DFT results

1. cobalt gallium germanide (Co₂GaGe₂) [P3̄m1], (0001)-oriented surface, 4.7 Å thick layer: rMS-RPBEl (remark: doubtful) work function 4.70 eV
2. FeSi2 [P4/mmm], (110) surface, 5.7 Å film: DFT-r2SCAN work function 4.91 eV; vs expt.: FeSi2 (Cmce): work function = 4.7 eV (film, ultraviolet photoelectron spectroscopy)
3. chromium titanium hafnium nitride (CrTiHfN₃) [P3m1], (112̄0)-oriented surface, 6.1 Å thick layer: DFT-HSE06 (remark: not the ground state; doubtful: the cells may be in different spin or electronic states, so their differences needn't come from the stated change) work function 3.03 eV
4. RhCoCu₂Al₆ intermetallic [P3m1], (112̄0)-oriented surface, 8.1 Å thick layer: DFT-PBEsol work function 4.68 eV